{"compound": "SrOsRuO6", "space_group": "P312", "method": "r²SCAN", "atomic volume [Å³/atom]": 13.8}
{"compound": "Ta3MoAl2C2", "space_group": "P3m1", "method": "GGA-PBEsol", "atomic volume [Å³/atom]": 13.9}
{"compound": "Al4PAs3", "space_group": "R3m", "system": "+2% biaxial strain in the (0001) plane", "method": "r²SCAN", "atomic volume [Å³/atom]": 22.9}
{"compound": "HfTaCSb", "space_group": "P-6m2", "method": "optB86b-vdW", "atomic volume [Å³/atom]": 16.5}
{"compound": "Be2Zn3Se3TeS", "space_group": "Cm", "method": "HSE", "atomic volume [Å³/atom]": 21.0}
{"compound": "hexagonal K3Sb", "method": "PET-OMAD-S (machine-learned potential)", "atomic volume [Å³/atom]": 41.7, "experimental value": "volume = 42.02 Å³/atom (diffraction)"}
{"compound": "GeO2", "space_group": "Fddd", "method": "rigid-ion Morse (force field)", "atomic volume [Å³/atom]": 10.2, "experimental value": "GeO2 (P42/mnm): volume = 9.23 Å³/atom (diffraction)"}
{"compound": "Sc2ZnAl3", "space_group": "R-3m", "system": "-0.75% biaxial strain in the (0001) plane", "method": "HSE", "atomic volume [Å³/atom]": 17.6}